Calculated properties

PET-MAD-S 1.6 (machine-learned potential) gives PbBe2P2 in P-3m1 a lowest optical phonon at the zone centre (negative if imaginary) of 41.44 cm⁻¹.
PET-OMAD-S (machine-learned potential) gives HfTiC2 in I41/amd an energy of formation of -0.92 eV per atom.
DFT (r2SCAN) gives rock-salt CsF in Fm-3m a mean electron mass of 0.42 electron masses.
PBE+D3(BJ) gives carbon (C) in Fd-3m, no. 227 (+1% isotropic strain within the (001) plane) a computed band gap of 3.90 eV. In experiments on unstrained C (diamond, Fd-3m), the band gap is 5.47 eV.
PET-OMAD-S (machine-learned potential) predicts that LaScO3 in P-6m2 has an elastic constant C44 of 27.41 GPa, a Poisson's ratio (Hill average) of 0.364, a longitudinal speed of sound in a polycrystal of 6.500 km/s, a transverse speed of sound in a polycrystal of 3.010 km/s and an elastic Debye temperature of 380.7 K.
PET-OMat-S+D3(BJ) (machine-learned potential) gives BeZnSeTe in P3m1, no. 156 a lowest optical phonon at the zone centre (negative if imaginary) of 55.21 cm⁻¹.
PET-MAD-S 1.6 (machine-learned potential) predicts that TiWRuAl in F-43m, no. 216 (remark: without LO-TO splitting) has a top optical phonon of 307 cm⁻¹.
DFT (r2SCAN) gives WTiN in Pmn2_1, no. 31 (at the lattice parameters of ZrTiN) a density of states within about 0.2 eV of the Fermi level of 0.638 states/eV per atom, a Drude plasma energy (mean over directions) of 3.567 eV and a resistivity times mean free path, ρλ (mean over directions) of 14.25 10⁻¹⁶ Ω m².